Compound  Symmetry  Functional  High-frequency dielectric constant ε∞ (r2SCAN)  experiment
Be3N2  Ia-3  r²SCAN  4.31  -
K2NaS3SbSe  Cm  r²SCAN  4.14  -
stannite-type Ag2GeS4Zn  -  r²SCAN  6.57  -
Ag4CuI5  C2/m  r²SCAN  4.94  -
Bi4O12Ti3  R-3  r²SCAN  7.66  -
AgAlSe4Zn2  I-42m  r²SCAN  6.34  -
NaC5AsO  R3m  r²SCAN  4.18  -
GaSbSe3  R3m  r²SCAN  12.19  -
AlO4V  C2/m  r²SCAN  4.71  -
Bi15O24Y  Pm  r²SCAN  5.66  -
Cd2CuGaS4  Cm  r²SCAN  7.37  -
Li2O  Pn-3m  r²SCAN  2.84  Li2O (Fm-3m): electronic permittivity 2.68 (infrared reflectivity)
RbSc2F7  Cmmm  r²SCAN  2.34  -
AlF5Zn  C2/c  r²SCAN  2.12  -
AgTe2Y  P3m1  r²SCAN  8.76  -
Br5Na2Sb  P-1  r²SCAN  3.82  -
H4PtSr  P4/mmm  r²SCAN  7.92  -
AgO6VW  Cc  r²SCAN  5.20  -
LiCd2AlTe4  Pmn21  r²SCAN  6.37  -
In3AsSe3  Cm  r²SCAN  7.97  -
CsGeMgRbTe4  I222  r²SCAN  5.76  -
FSY  P-6m2  r²SCAN  5.27  -
CGaNSi  P3m1  r²SCAN  5.88  -
BaCaMgN4W  P-1  r²SCAN  5.38  -